First-principles data

Ba5In2Al2IrO13Cl (P63/mmc) was studied in r²SCAN, where its cell volume per atom equals 15.7 Å³/atom. As measured, it has a volume of 15.55 Å³/atom (diffraction).
Within r²SCAN, Ni4PtGa3 intermetallic (Pmma) is found to have a cell volume per atom of 12.3 Å³/atom.
Within r²SCAN+U, Ba6ZnCo5Si6O24 (P1) is found to have a cell volume per atom of 14.9 Å³/atom.
Li3Mg3In2 (R3m) was studied in r²SCAN, where its cell volume per atom equals 20.0 Å³/atom.